Calculated properties

## BaSrCaAs2 (P21/m)
r²SCAN results
formation energy: -1.38 eV per atom

## Pt₆Ga₂Al₇ (No. 148)
r²SCAN results
crystal density: 10.35 g/cm3
energy relative to competing phases: 11 meV/atom
cohesive energy (E_coh): 5.31 eV per atom
DOS(EF): 0.17 per eV per atom

## LiLu5S8 (P-1)
r²SCAN results
formation energy: -2.23 eV per atom

## ZrRh₂ (No. 227)
r²SCAN results
calculated bandgap: 0.00 eV

## La₂MgZrO₆ (No. 148)
r²SCAN results
cell volume per atom: 13.2 Å³ per atom

## CuHgSeBr (No. 51)
HSE06+D3 results
cell volume per atom: 25.0 Å³ per atom
measured: volume 25.45 Å³/atom (diffraction)

## Cr₂Pt₅Al (No. 65)
GGA-PBE results
formation energy: -0.46 eV per atom

## ZrTi₂N₃I₃ (No. 59)
r²SCAN+rVV10 results
net spin moment: 0.00 μB per atom

## CuVBr₄ (No. 2)
r²SCAN+U+rVV10 results
calculated bandgap: 0.08 eV

## MgAu₄Sn₅ (No. 8)
r²SCAN results
cell volume per atom: 23.5 Å³ per atom

## Y₂Ni₂In (No. 71)
r²SCAN results
cell volume per atom: 19.9 Å³ per atom

## Na(O2)2 (C2/m)
r²SCAN results
max. atomic moment: 0.42 Bohr magnetons
Js: 0.00 T
E(lowest non-FM order) − E(FM): -19 meV per magnetic atom

## RbSc₂I₂F₅ (No. 139)
r²SCAN+rVV10 results
B0: 33 GPa

## PaCo₂Be₂ (No. 139)
r²SCAN results
crystal density: 9.77 g/cm3
energy relative to competing phases: 35 meV/atom
cohesive energy (E_coh): 4.86 eV per atom
DOS(EF): 0.61 per eV per atom

## NaInSn (No. 148)
r²SCAN results
calculated bandgap: 0.00 eV

## Cs2MgSn (Cmcm)
r²SCAN results
net spin moment: 0.00 μB per atom

## La3Ta2N6 (I4/mmm)
r²SCAN results
shear modulus of elasticity: 90.1 GPa
Young's modulus: 230 GPa

## Rb₂PoBr₆ (No. 84)
r²SCAN+rVV10 results
energy relative to competing phases: 54 meV/atom

## Ba₂Ge (No. 62)
HSE results
calculated smallest direct gap: 0.32 eV

## Rh₄AgZn₅ (No. 83)
r²SCAN results
cell volume per atom: 13.7 Å³ per atom

## Pr₅Fe₂B₆ (No. 166)
GGA-PBE results
remark: 4f levels left out
calculated bandgap: 0.00 eV

## Ag₄P₂O₇ (No. 1)
r²SCAN results
crystal density: 5.63 g/cm3
energy relative to competing phases: 17 meV/atom
cohesive energy (E_coh): 4.31 eV per atom
measured: Ag4P2O7 (phase not stated): density 5.306 g/cm³ (280.7 K)

## ScSeCl (Pmmn)
GGA-PBE results
formation energy: -1.92 eV per atom

## Zr₂Cd₄O (No. 166)
r²SCAN results
formation energy: -0.78 eV per atom

## ThMnNi4 (P-62m)
r²SCAN results
crystal density: 9.89 g/cm3
energy relative to competing phases: 54 meV/atom
cohesive energy (E_coh): 4.94 eV per atom
DOS(EF): 0.76 per eV per atom

## Pt2MnAl (P4/mmm)
r²SCAN results
formation energy: -0.92 eV per atom

## AlICl₆ (No. 12)
r²SCAN+D4 results
cell volume per atom: 31.0 Å³ per atom
measured: AlICl6 (P21): volume 28.75 Å³/atom (diffraction)

## Fe7CoN (I-4m2)
r²SCAN results
crystal density: 7.66 g/cm3
energy relative to competing phases: 33 meV/atom
cohesive energy (E_coh): 4.76 eV per atom
DOS(EF): 0.42 per eV per atom

## SrGeOSe₂ (No. 19)
HSE results
calculated bandgap: 3.44 eV
measured: band gap 3.16 eV (orthorhombic)

## thallium(I) difluorophosphate (No. 11)
rev-vdW-DF2 results
crystal density: 4.77 g/cm3
energy relative to competing phases: 3 meV/atom

## NaMn4O8 (P2)
r²SCAN+U results
remark: the magnetic order is undecided
max. atomic moment: 3.26 Bohr magnetons
Js: 0.00 T
E(lowest non-FM order) − E(FM): -1 meV per magnetic atom

## VBr3 (P-31m)
r²SCAN+rVV10 results
calculated smallest direct gap: 0.78 eV